First-principles data

| compound | symmetry | system | functional | remark | result | experimental value |
|---|---|---|---|---|---|---|
| HgSiN2 | P3m1 | +2.4% biaxial strain in the (11-20) plane | DFT-PBE | doubtful | average DOS within approximately ±0.2 eV of the Fermi level 0.141 states/eV per atom; E<sub>strain</sub> 11.75 meV/atom | - |
| BiSrS<sub>2</sub>F | - | sheet | DFT-PBEsol | - | formation enthalpy -1.79 eV/atom | - |
| Pb<sub>2</sub>CGe | P6<sub>3</sub>mc, No. 186 | - | PET-OMat-S (machine-learned potential) | - | elastic stiffness constant C<sub>44</sub> 17.19 GPa | - |
| HfSnO4 | P4/mmm | - | PET-OMat-S (machine-learned potential) | - | volume 11.1 Å³/atom | - |
| layered perovskite MnK<sub>2</sub>F<sub>4</sub> | - | - | DFT-PBE | - | magnetic moment 0.00 μ_B/atom | - |
| Si2GeSn | P3m1 | +1% biaxial strain in the (0001) plane | DFT-PBE | - | strain component in the direction normal to (0001) -0.316 % | - |
| ordered HgS<sub>0.5</sub>Se<sub>0.5</sub> | P-4m2, No. 115 | uniaxial [001] strain of +1%, laterally clamped | DFT-r2SCAN | without LO-TO splitting | highest optical phonon frequency at Γ 221 cm^-1 | - |
| ordered PbZr<sub>0.5</sub>Hf<sub>0.5</sub>O<sub>3</sub> | P4/mmm, No. 123 | - | DFT-r2SCAN | - | volume 14.1 Å³/atom | - |
| HfTaSi<sub>2</sub> | P2<sub>1</sub>/m, No. 11 | - | PET-MAD-S 1.6 (machine-learned potential) | without LO-TO splitting | highest optical phonon frequency at Γ 448 cm^-1 | - |
| B2 NiSi | Pm-3m, No. 221 | - | DFT-r2SCAN | doubtful: it includes the strain energy of another functional's geometry | formation enthalpy -0.22 eV/atom | NiSi (Pnma): formation enthalpy -89.6 kJ/mol (298 K) |
| ordered Hf<sub>0.8</sub>Zr<sub>0.2</sub>N | Immm, No. 71 | under biaxial strain of +1.5% in the (001) plane | DFT-r2SCAN | - | average DOS within approximately ±0.2 eV of the Fermi level 0.286 states/eV per atom; mean in-plane stress σ<sub>∥</sub> (positive = tensile) 7.641 GPa | - |
| ZnCd<sub>5</sub>SSe<sub>5</sub> | Pm, No. 6 | +3.6% strain applied along the [010] axis | DFT-PBE | - | volume 28.4 Å³/atom | - |
| Sr<sub>2</sub>H<sub>2</sub>ClBr | P4mm, No. 99 | - | PET-OMAD-S (machine-learned potential) | - | formation enthalpy -1.56 eV/atom | - |
| NiPtCoRu | Pmmm, No. 47 | - | SevenNet-l3i5 (machine-learned potential) | - | volume 12.8 Å³/atom | - |
| WMoTe4 | P-6m2 | +1.5% biaxial strain in the (0001) plane | rev-vdW-DF2 | doubtful | directional harmonic mean hole mass ⟨1/m<sub>h</sub>*⟩⁻¹ 1.260 m_0; E<sub>strain</sub> 5.141 meV/atom | - |
| t-ZrO<sub>2</sub> | - | - | vdW-DF-cx | - | volume 11.2 Å³/atom | volume 11.16 Å³/atom (diffraction) |